First-principles data

Formula; Symmetry; System; Functional; Remark; Result; lab value
B2 cobalt aluminide; -; +0.75% uniaxial strain parallel to [110]; BLYP; without LO-TO splitting; highest-frequency Γ mode without LO–TO splitting 296 cm^-1; -
Ag2CdMg; #123; -; PET-OMAD-S (machine-learned potential); doubtful: the cell and its end members may not have kept one structure; enthalpy of mixing ΔH_mix from the Pm-3m end members MgAg and CdAg -14.56 meV per atom; -
Ga2PAs; #166; -; vdW-DF; -; enthalpy of formation 0.02 eV per atom; -
zinc-blende boron phosphide; -; -1% uniaxial strain parallel to [111]; LDA; -; V/N 11.2 Å3/atom; unstrained BP (F-43m): volume 11.77 Å³/atom (diffraction)